Computed values

Q: What does PBEsol give for LuNbS4 (space group I-4m2)?
A: The theoretical energy band gap is 0.00 eV.

Q: What does r²SCAN give for cubic W3Tc (space group Pm-3n)?
A: The heat of formation is 0.06 eV atom⁻¹.

Q: What does PBEsol give for tetragonal ordered PbHf0.5Ti0.5O3 (space group I4/m)?
A: The heat of formation is -2.53 eV atom⁻¹.

Measurements on RbAuBr4 (phase not stated) find a density of 4.92 g/cm³ (pycnometry).
Q: What does PBEsol give for monoclinic rubidium tetrabromoaurate (RbAuBr4) (space group P2_1/c)?
A: The length of lattice vector a is 7.408 angstrom, the cell parameter along the b axis is 6.152 angstrom, the lattice parameter c is 10.39 angstrom, the density ρ is 5.023 g/cm^3, the avg. NN distance rNN is 2.618 angstrom and the β (conventional cell) is 122.8 deg.

Q: What does MACE-MPA-0 (machine-learned potential) give for hexagonal WSn2 (space group P6_422) (remark: without LO-TO splitting)?
A: The highest-frequency Γ mode without LO–TO splitting is 154 cm^-1.

Task: estimate the PBE+U result for KTl2MnF6 (space group P-1).
Answer: largest local spin magnetic moment μ_spin 3.830 μ_B

Task: estimate the PBEsol result for rhombohedral ordered Cd0.5Zn0.5O (space group R-3m) (remark: doubtful).
Answer: electronic density of states near the Fermi level (within about 0.2 eV) 0.021 states/eV per atom

Task: estimate the non-SCC DFTB (tight binding) result for α-cristobalite silicon dioxide (space group P4_32_12) (applied [001]–[100] shear of +2.25%).
Answer: strain-induced change in total energy 1.511 meV/atom and shearing stress (τ) 1.597 GPa

Q: What does PET-OMat-S (machine-learned potential) give for SnSi4C5 (space group R3m)?
A: The compression modulus is 179 GPa.

Q: What does r²SCAN give for a sheet of Sn3GeS8 (+3% uniaxial strain along a shortest lattice vector, other dimensions held)?
A: The average electron effective mass is 0.42 m_e.

Task: estimate the HSE06@PBE result for rhombohedral CaAl2ZrO6 (space group R32).
Answer: theoretical energy band gap 5.60 eV

Task: estimate the PBE result for rhombohedral CsAuC2N2 (space group R-3).
Answer: volume 31.5 Å3/atom

In the lab, unstrained BaCl2 (Pnma) shows a volume of 29.24 Å³/atom (diffraction).
Task: estimate the PBEsol result for BaCl2 (space group Pnma) (-2.25% biaxial strain in the (100) plane).
Answer: volume 27.6 Å3/atom

Task: estimate the r²SCAN result for orthorhombic Pb3ZrTi2O9 (space group Cmmm) (7.5 GPa).
Answer: reciprocal of the direction-averaged inverse hole effective mass 0.473 m_e

Q: What does GLLB-SC give for tetragonal TaNbO5 (space group I4mm) (8 GPa)?
A: The average electron effective mass is 0.51 m_e.

Q: What does HSE06@PBE give for monoclinic GeSi2N4 (space group P2_1/m) (ε_biax = -1% in the (001) plane)?
A: The theoretical lowest direct band-gap energy E_dir is 5.192 eV.

Q: What does rev-vdW-DF2 give for tetragonal ordered Sn0.5Ge0.5O (space group P4/nmm)?
A: The volume is 16.0 Å3/atom.

Task: estimate the r²SCAN result for tetragonal MnFeNi2 (space group P4/mmm).
Answer: electronic density of states near the Fermi level (within about 0.4 eV) 0.645 states/eV per atom and largest local spin magnetic moment μ_spin 3.406 μ_B

Q: What does SevenNet-l3i5 (machine-learned potential) give for hexagonal manganese diboride (MnB2) (space group P6/mmm) (ε_biax = +3% in the (0001) plane)?
A: The strain-induced change in total energy is 15.51 meV/atom and the direction-averaged in-plane stress σip (positive for tension) is 11.47 GPa.

Experiment gives Cs2HgF4 (I4/mmm) a = 4.625 Å (single crystal, single-crystal diffraction).
Q: What does LDA give for Cs2HgF4 (space group I4/mmm)?
A: The length of lattice vector a is 4.537 angstrom, the lattice parameter c is 14.03 angstrom, the density ρ is 6.238 g/cm^3, the avg. NN distance rNN is 2.397 angstrom, the shortest Cs–X distance (X in the first shell) is 2.798 angstrom and the longest center-to-vertex distance in the Cs coordination polyhedron is 3.215 angstrom.

Experiment gives AlCu (body-centered orthorhombic) a band gap of 0 eV (metallic, no gap).
Task: estimate the PW91 result for hexagonal AlCu (space group P6_3/mmc).
Answer: theoretical energy band gap 0.00 eV

Q: What does PET-OMat-S+D3(BJ) (machine-learned potential) give for rhombohedral ordered AlP0.5As0.5 (space group R3m)?
A: The compression modulus is 81 GPa.

Task: estimate the PBEsol result for orthorhombic Fe2PtPdNi4 (space group Pmmm) (+2% biaxial (001) strain at constant perpendicular cell length).
Answer: avg. NN distance rNN 2.582 angstrom, shortest Fe–X distance (X in the first shell) 2.581 angstrom and longest center-to-vertex distance in the Fe coordination polyhedron 2.610 angstrom

Task: estimate the PBE result for trigonal ordered W0.5Mo0.5N (space group P3m1) (ε_biax = +3% in the (10-10) plane).
Answer: lattice parameter c 6.542 angstrom, density ρ 10.51 g/cm^3, avg. NN distance rNN 2.050 angstrom, shortest W–X distance (X in the first shell) 2.036 angstrom, longest center-to-vertex distance in the W coordination polyhedron 2.097 angstrom and out-of-plane strain ε⊥ for the (10-10) orientation -3.273 %